Calculated properties

Q: What does DFT (PBE) give for Pb4SSe3 [Pmmm]?
A: The calculated smallest direct gap is 0.520 eV.

Task: estimate the PET-OMAD-S (machine-learned potential) result for In<sub>2</sub>Ga<sub>3</sub>N<sub>2</sub>As<sub>3</sub> [Imm2] (remark: without LO-TO splitting).
Answer: top zone-centre optical mode 483 cm-1

Task: estimate the r2SCAN meta-GGA result for Ni<sub>3</sub>Fe [Pmmn] (remark: doubtful: it includes the strain energy of another functional's geometry).
Answer: enthalpy of formation -0.09 eV per atom

Q: What does DFT (PBEsol) give for TaSiC<sub>2</sub> [P3m1] (+2.4% biaxial strain in the (0001) plane)?
A: The density of states within about 0.4 eV of the Fermi energy is 0.278 states/eV per atom, the energy relative to the unstrained structure is 17.93 meV per atom and the mean in-plane stress σ<sub>∥</sub> (positive = tensile) is 9.551 GPa.

Task: estimate the GFN1-xTB (tight binding) result for Ga5P2As2Sb [Imm2].
Answer: G<sub>Hill</sub> 29.67 GPa, VRH-averaged elastic modulus E 76.62 GPa, Poisson's ratio (Voigt–Reuss–Hill average) 0.291, empirically predicted hardness H<sub>V</sub> 4.481 GPa, longitudinal sound speed in the polycrystalline material 4.648 km s⁻¹ and v<sub>t</sub> (polycrystal) 2.523 km s⁻¹

Q: What does PBE+D3(BJ) give for InGaSe2Te [R3m]?
A: The volumetric mass density is 6.346 g cm⁻³, the mean NN distance is 2.726 angstrom, the lattice parameter a is 3.974 angstrom, the lattice parameter c is 26.98 angstrom and the ⟨d⟩ from the In site to its 6 NNs is 2.799 angstrom.

Task: estimate the DFT (PBE) result for Zn<sub>2</sub>SeTe [P-4m2].
Answer: atomic volume 26.4 A^3/atom

Q: What does PBE+U give for Cr<sub>5</sub>Mn<sub>5</sub>Ni<sub>2</sub>O<sub>16</sub> [Cm]?
A: The atomic volume is 11.2 A^3/atom.

As measured, Ni (Fm-3m) has a C12 of 153 GPa (fcc), a C44 of 124 GPa (cubic, single crystal, 298 K, adiabatic), an ordered moment of 0.6 μB (fcc, for Ni, 0 K, neutron diffraction), a Poisson's ratio of 0.31 (fcc), a longitudinal speed of sound of 6.04 km/s (polycrystal, 295 K) and a transverse speed of sound of 3000 m/s (298 K).
Task: estimate the DFT (PBEsol) result for Ni [Fm-3m].
Answer: elastic constant C<sub>12</sub> 184.7 GPa, elastic constant C<sub>44</sub> 147.9 GPa, maximum atom-resolved spin moment 0.616 μB, Poisson's ratio (Voigt–Reuss–Hill average) 0.299, longitudinal sound speed in the polycrystalline material 6.264 km s⁻¹ and v<sub>t</sub> (polycrystal) 3.357 km s⁻¹

Experiment gives CuBiS2 (Pnma) a band gap of 1.65 eV (approximate value).
Q: What does HSE06+D3(BJ) give for emplectite (CuBiS<sub>2</sub>)?
A: The calculated smallest direct gap is 1.412 eV.

Task: estimate the PW91 result for Ga<sub>2</sub>O<sub>2</sub>Se [I4/mmm].
Answer: calculated bandgap 0.00 eV

Q: What does DFT (PBEsol) give for HfSi<sub>2</sub>Ge<sub>3</sub> [I-4m2]?
A: The volumetric mass density is 5.353 g cm⁻³, the mean NN distance is 2.443 angstrom, the lattice parameter a is 3.967 angstrom, the lattice parameter c is 17.84 angstrom and the ⟨d⟩ from the Hf site to its 4 NNs is 2.626 angstrom.